Calculated properties

Crystal & Space group & System & Method & Remark & Ionisation energy [eV] & experiment \\
\hline
In$_2$Ga$_2$AlSb$_5$(100) surface & I-4m2, no. 119 & 4.4 Å thick & HSE12s & - & 5.22 & - \\
CsK2Sb & Fm-3m & (110) surface, 6.0 Å film & r2SCAN & - & 2.03 & CsK2Sb (Fm-3m): ionisation energy 1.9 eV (film, photoemission threshold) \\
Cu2SiS2Se & Imm2 & (010) surface, 16.5 Å film & PBEsol & - & 4.58 & - \\
InGaP$_2$(11-20) surface & R-3m, no. 166 & 6.0 Å thick & HSE06 & - & 5.13 & - \\
MgSn2O3 & Pmmn & sheet, 1 layer & HSE06+D3 & - & 5.79 & - \\
AgBi$_2$Se$_3$Cl(010) surface & P2$_1$/m, no. 11 & 6.1 Å thick & MS1 & - & 5.42 & - \\
AgAuAl2O4 & P-6m2 & (11-20) surface, 7.2 Å film & HSE12s & - & 4.88 & - \\
Cs$_2$NaTiBr$_6$ & - & (110) film, around 8 angstroms thick, outermost bromine swapped out for iodine & HSE06 & - & 5.95 & - \\
MgCuP(10-10) surface & P6$_3$mc, no. 186 & 10.2 Å thick & sX-LDA & - & 4.40 & - \\
Na$_5$HCl$_4$(100) surface & I4/mmm, no. 139 & 5.9 Å thick & PBEsol & - & 4.64 & - \\
Sn2SSe3 & Cm & sheet, 1 layer & r2SCAN+D3(BJ) & doubtful & 6.34 & - \\
Y$_2$Ge$_3$N$_4$O$_3$(100) surface & P-42$_1$m, no. 113 & 11.7 Å thick & PBEsol & - & 5.44 & - \\